DFT results

orthorhombic HfZr₂O (Pnna); r2SCAN+rVV10; volume: 17.6 Å³ per atom
tetragonal Cd₂Tl₅ (I4/mmm); r2SCAN+rVV10; shear modulus: 7 GPa; Young's modulus: 19 GPa
trigonal ordered Mg₀.₈Cd₀.₂Se (P3m1), antimony replacing selenium; r2SCAN+rVV10, against HSE06's band edges; defect's donor level, below the conduction-band bottom: 1.99 eV; defect's acceptor level, above the valence-band top: 1.35 eV; defect's deepest level, from the nearer band edge: 1.27 eV
Ag4Hg3Sn2Se9 (P1); a fit to the RPA's screening (on r2SCAN's bands); inverse range of the screening: 1.19 Å⁻¹
MgTa2Ru3 (P-3m1); r2SCAN; formation energy: -0.52 eV per atom
Sc4V23NiGe24 (C2); r2SCAN; bulk modulus: 139 GPa
pyrite-type zinc dioxide; r2SCAN; volume: 9.6 Å³ per atom
rhombohedral Ca₄Ag₃In (R-3m); LDA; formation energy: -0.38 eV per atom
tetragonal Ba₃Fe₂O₆ (I4/mmm); r2SCAN; magnetic moment: 0.00 μB per atom
orthorhombic RbCu₂VS₄ (Ama2); r2SCAN; density: 3.54 g/cm³; energy above competing phases: -19 meV/atom; cohesive energy: 4.11 eV/atom
Zr2RhGe2 (C2/m), compare: mixture; BEEF-vdW; formation energy in BEEF-vdW: -0.814 eV per atom; spread of the formation energy over BEEF-vdW's ensemble: 0.134 eV per atom; spread of the energy above the mixture of its competing phases: 9 meV per atom; share of the ensemble in which it lies below the mixture of its competing phases: 0.00 %
trigonal trimagnesium diarsenide; HSE06; calculated band gap: 1.52 eV; vs experimental value: Mg3As2 (cubic, Ia-3): band gap = 2.6 eV
LaRh3Ga2 (P6/mmm), (11-21) surface; RPA, on RPBE's structures; adsorption energy of OH in the RPA: -1.31 eV; adsorption energy of O in the RPA: -1.27 eV; adsorption energy of O less that of OH in the RPA: 0.03 eV
cubic potassium metatantalate; r2SCANh; calculated band gap: 3.43 eV; vs experimental value: band gap = 3.5 eV (powder, diffuse reflectance)
monoclinic Zr₁₂Si₃O₂₈(PO₄)Cl (C2), spin-restricted; r2SCAN; density: 5.45 g/cm³; cohesive energy: 6.96 eV/atom
tetragonal MgIn₂GeN₄ (I-42m); HSE06; calculated band gap: 1.95 eV
NaPt3Si2 (Imm2); r2SCAN; formation energy: -0.73 eV per atom
monoclinic Co₄MnS₈ (C2/m); r2SCAN; density: 4.48 g/cm³; energy above competing phases: 57 meV/atom; cohesive energy: 4.05 eV/atom; states at Fermi level: 0.37 per eV per atom
orthorhombic ordered Sn₀.₅Ge₀.₅O₂ (Cmmm); r2SCAN+rVV10; volume: 10.6 Å³ per atom
tetragonal ordered PtSe₀.₅S₀.₅ (P-4m2), (100) surface plane; r2SCAN+rVV10; surface energy: 1.16 J/m²
monoclinic ScTeSe₄ (C2/m); r2SCAN+rVV10; calculated band gap: 0.00 eV
CaMg4Sn2 (P42/mnm), (221) surface; r2SCAN; adsorption energy of whole NH3 in r2SCAN: -0.93 eV
chalcopyrite copper aluminium ditelluride, (110) surface plane, atoms: as cut, against: CdTe; HSE06, as a correction to r2SCAN+rVV10; ionisation energy by HSE06: 5.12 eV; electron affinity by HSE06: 2.86 eV
tetragonal BaPt₂Zn₉ (I4₁/amd), (100) surface plane; r2SCAN; surface energy: 1.05 J/m²
tetragonal NdMg₁₂ (I4/mmm), (321) surface plane; r2SCAN; surface energy: 0.88 J/m²
Sr2GaN (Pnma), (101) surface; r2SCAN; work function: 2.78 eV
Cu2ZnSiTe3S (P1); r2SCAN; bulk modulus: 62 GPa
orthorhombic InSbSe (Pnma); HSE06; calculated band gap: 1.46 eV
orthorhombic NaZr₂Cl₆F₂ (Immm); r2SCAN+rVV10; shear modulus: 12 GPa; Young's modulus: 31 GPa
orthorhombic FeNiSi (Pnma), spin-restricted; r2SCAN; density: 7.51 g/cm³; cohesive energy: 4.85 eV/atom; states at Fermi level: 0.815 per eV per atom
orthorhombic LiAg₄Sb (Cmmm); r2SCAN; volume: 18.1 Å³ per atom
Sr3Ru2O7 (I4/mmm); r2SCAN, for its lowest face; surface energy: 0.74 J/m²; work function: 2.17 eV